Computed values

Task: estimate the MACE-MPA-0 (machine-learned potential) result for tin incorporated on the antimony sublattice in In₂Al₂As₃Sb [R3m] (1 in 4).
Answer: energy of substitution 0.56 eV

Q: What does optB88-vdW give for a (001)-oriented CoAl₆ surface [C2/m] (19.0 Å film) (remark: doubtful: it includes the strain energy of another functional's geometry)?
A: The surface energy γ is 0.97 J/m².

Q: What does DFT (PBEsol) give for a (111)-oriented Be₃Mn surface [Pm3̄m] (5.6 Å film)?
A: The N(E) within ~0.2 eV of E_F is 0.670 states/eV per atom, the degree of spin polarisation around E_F is -39.19 % and the maximum spin magnetic moment on a single atom is 1.082 μB.

Q: What does PBE+D3(BJ) give for the (001) surface of CdAs [Pbca] (12.2 Å film) (remark: doubtful: it includes the strain energy of another functional's geometry)?
A: The surface energy γ is 0.59 J/m².

Q: What does DFT (r2SCAN) give for a neutral Hf vacancy (5-fold site) in Hf4CN2 [I4/mmm] (35-atom cell)?
A: The average outward displacement of the defect's nearest neighbors is 0.122 angstrom and the largest host-atom relaxation distance is 0.135 angstrom.

Q: What does PET-OMAD-S (machine-learned potential) give for a (101̄0)-oriented TiPdGe surface [P6̄2m] (13.2 Å film)?
A: The surface energy γ is 1.72 J/m².

Task: estimate the MACE-MPA-0 (machine-learned potential) result for Mn₃Pd₂Au [Cmmm] (remark: doubtful: it relaxed to a cell whose proportions differ from the given one's by over 8%).
Answer: cell volume per atom 15.6 Å³ per atom

Q: What does DFT (PBE) give for a sheet of HfSn3S8 [C2/m] (2 layers)?
A: The CBM depth below vacuum is 6.04 eV.

Q: What does PBE+D4 give for a sheet of monoclinic GaTe [C2/m] (2 layers) (remark: doubtful: the k-mesh, or the interpolation on it, may be too coarse)?
A: The CBM depth below vacuum is 3.40 eV.

Q: What does DFT (LDA) give for a (112̄0)-oriented TiSi₃C₄ surface [P3m1] (7.8 Å film)?
A: The CBM depth below vacuum is 4.16 eV.

Q: What does DFT (LDA) give for the (110) surface of MgO [Fm-3m] (6.0 Å film)?
A: The CBM depth below vacuum is 3.07 eV.
When MgO (Fm-3m) is measured, the electron affinity is 1 eV.

Q: What does PBE+D3(BJ) give for a (001)-oriented θ-alumina surface [C2/m] (21.9 Å film) (remark: doubtful: it includes the strain energy of another functional's geometry)?
A: The surface energy γ is 1.94 J/m².
Experiment gives Al2O3 (phase not stated) a mean surface energy of 0.9 J/m².

Task: estimate the DFT (PBEsol) result for the (010) surface of Ga3AsBi2 [Imm2] (13.0 Å film).
Answer: mean NN distance 2.559 angstrom, slab thickness between the outermost nuclei 11.31 angstrom and shortest interatomic distance 2.449 angstrom

Q: What does hybrid DFT (HSE06) give for Pb₂SnSTe₂ [Cm]?
A: The computed band gap E_g is 0.77 eV.

Q: What does PET-OMat-S+D3(BJ) (machine-learned potential) give for Cd substituting for Ag in Cu3AgI4 [P-43m] (1 in 4)?
A: The energy of substitution is 0.53 eV.

Q: What does B3LYP give for Sc₄AlInN₆ [C2]?
A: The computed largest E_g near the Fermi energy is 2.656 eV and the computed ε(lowest unoccupied) − ε(highest occupied) is 2.656 eV.

Q: What does MACE-MPA-0 (machine-learned potential) give for aluminum incorporated on the platinum sublattice (next to 6 Se) in Pt₃S₂Se₄ [P3̄m1] (1 in 12) (remark: doubtful: it includes the strain energy of another functional's geometry)?
A: The energy of substitution is -0.90 eV.

Task: estimate the MACE-MPA-0 (machine-learned potential) result for HfZrTa2Nb2N6 [Cm].
Answer: E_f -1.31 eV per atom

Task: estimate the DFT (PBEsol) result for a (100)-oriented Mo₂SiGe surface [P2₁] (9.9 Å film).
Answer: vacuum work function 4.38 eV

Task: estimate the PBEsol+U result for the (10-10) surface of anti-CdI2-type Ti2O [P-3m1] (12.9 Å film) (remark: doubtful: it includes the strain energy of another functional's geometry).
Answer: surface energy γ 2.88 J/m²

Task: estimate the DFT (PBE) result for a (110)-oriented MnP-type nickel germanide surface (8.7 Å film).
Answer: N(E) within ~0.2 eV of E_F 0.416 states/eV per atom

Q: What does DFT (PBE) give for a (100)-oriented Zr₃Si₂ surface [P4/mbm] (7.1 Å film)?
A: The vacuum work function is 3.56 eV.

Task: estimate the PET-OMat-S (machine-learned potential) result for Ga₂AlAs₂Sb [Cm].
Answer: Hill shear modulus 35.12 GPa and isotropic Young's modulus in the Voigt–Reuss–Hill (VRH) scheme 87.04 GPa

Task: estimate the PET-OMAD-S (machine-learned potential) result for a (112̄0)-oriented MgZn₂O₃ surface [P3m1] (6.4 Å film).
Answer: surface energy γ 1.16 J/m²

Task: estimate the DFT (PBE) result for GaAl4As5 [I-4] (remark: doubtful).
Answer: electron effective mass 0.32 m_0

Task: estimate the DFT (r2SCAN) result for TiNbB₂ [Amm2].
Answer: a-axis lattice constant 3.096 angstrom, b lattice parameter 3.286 angstrom and lattice constant c 8.647 angstrom

Task: estimate the DFT (PBE) result for a (112̄0)-oriented TaNbC surface [P3m1] (7.8 Å film).
Answer: vacuum work function 3.50 eV

Task: estimate the PBEsol+D3(BJ) result for a sheet of antimony telluride (Sb₂Te₃) [R3̄m] (1 layer).
Answer: ionization energy 4.79 eV

Q: What does MACE-MPA-0 (machine-learned potential) give for a neutral germanium monovacancy in magnesium metagermanate (MgGeO₃) [R32] (40-atom cell, from the pure elements)?
A: The E_form is 9.71 eV.

Task: estimate the PW91 result for a (100) film of titanium monosilicide (TiSi) (about 10 Å thick, with C for the outermost Si).
Answer: N(E) within ~0.2 eV of E_F 0.521 states/eV per atom

Q: What does MACE-MPA-0 (machine-learned potential) give for ZrVSe₄ [Pc]?
A: The E_f is -0.82 eV per atom.

Task: estimate the DFT (LDA) result for strontium incorporated on the lanthanum sublattice in perovskite lanthanum scandate (1 in 8).
Answer: computed largest E_g near the Fermi energy 3.949 eV and computed ε(lowest unoccupied) − ε(highest occupied) 0.000 eV
When undoped LaScO3 (Pnma) is measured, the band gap is 6.0 eV (onset of optical conductivity).